{"formula": "Hf2TiSnS8", "sg": "Cm", "case": "-3% biaxial strain in the (100) plane", "xc": "PBE+D3(BJ)", "electron band mass [m₀]": 0.47}
{"formula": "Re4S3Se2Te3", "sg": "P3m1", "xc": "PBE+D3(BJ)", "density ρ [g/cm3]": 9.701, "average nearest-neighbor distance ⟨d_NN⟩ [Å]": 2.517, "length of lattice vector a [Å]": 3.275, "cell length c [Å]": 25.46, "⟨d_NN⟩ (Re site, 6-fold coordination) [Å]": 2.548}
{"formula": "Mo3S8W", "sg": "Imm2", "xc": "GFN1-xTB (tight binding)", "remark": "doubtful: it relaxed to a cell whose proportions differ from the given one's by over 8%", "V/N [Å³ per atom]": 17.6}
{"formula": "alpha-stannous selenide", "sg": "Pnma", "case": "shear strain of +0.75% between the [001] and [100] directions", "xc": "rev-vdW-DF2", "average nearest-neighbor distance ⟨d_NN⟩ [Å]": 2.780, "minimum first-shell coordination distance d_min of Se [Å]": 2.779, "maximum distance from Se to its first-shell neighbors [Å]": 2.827}
{"formula": "α-mercury(I) molybdate", "case": "under uniaxial strain of +1.6% in the [001] direction", "xc": "DFT-LDA", "electron band mass [m₀]": 0.55}
{"formula": "In2GaPAs2", "sg": "Imm2", "xc": "GGA-PBE", "V/N [Å³ per atom]": 26.5}
{"formula": "LiZn", "sg": "Pm-3m", "xc": "PET-OMat-S (machine-learned potential)", "ΔE_f [eV per atom]": -0.17}
{"formula": "Si4TaTi", "sg": "Amm2", "xc": "WC", "electronic density of states near the Fermi level (within about 0.2 eV) [states/eV per atom]": 0.429}
{"formula": "CdSnO3 (cadmium metastannate)", "sg": "R32", "xc": "SevenNet-l3i5+D3(BJ) (machine-learned potential)", "elastic constant C44 [GPa]": 44.53, "VRH Poisson's ratio": 0.362, "longitudinal sound velocity v_l (polycrystalline) [km s⁻¹]": 5.401, "transverse sound velocity v_t of the polycrystalline aggregate [km s⁻¹]": 2.510, "θ_D from elastic constants [K]": 355.6, "measured": "CdSnO3 (perovskite structure, Pnma): longitudinal speed of sound 6.33 km/s (polycrystal), transverse speed of sound 3.38 km/s (polycrystal)"}
{"formula": "CdSeTeZn", "sg": "P3m1", "xc": "SCAN", "calculated energy gap [eV]": 0.97}
{"formula": "AsCuIP", "sg": "Pmm2", "xc": "PBEsol+SOC", "remark": "doubtful: it includes the strain energy of another functional's geometry", "ΔE_f [eV per atom]": 0.32}
{"formula": "Al3InO6", "sg": "R3", "case": "-1.2% biaxial strain parallel to (0001)", "xc": "MACE-MPA-0 (machine-learned potential)", "V/N [Å³ per atom]": 9.5}
{"formula": "NbPtS4", "sg": "P2/m", "case": "at a pressure of 1 GPa", "xc": "PBE+D3(BJ)", "V/N [Å³ per atom]": 18.3}
{"formula": "Hg2SSe", "sg": "P3m1", "case": "-3% biaxial strain parallel to (0001)", "xc": "r2SCAN meta-GGA", "elastic strain energy [meV atom⁻¹]": 13.09, "mean in-plane stress (negative in compression) [GPa]": -2.474}
{"formula": "CdCl8Li6", "sg": "Fm-3m", "xc": "GGA-PBEsol", "ΔE_f [eV per atom]": -1.73}
{"formula": "LaCuOS (lanthanum copper oxysulfide)", "sg": "P4/nmm", "xc": "GGA-PBE", "V/N [Å³ per atom]": 17.1, "measured": "volume 17.00 Å³/atom (diffraction)"}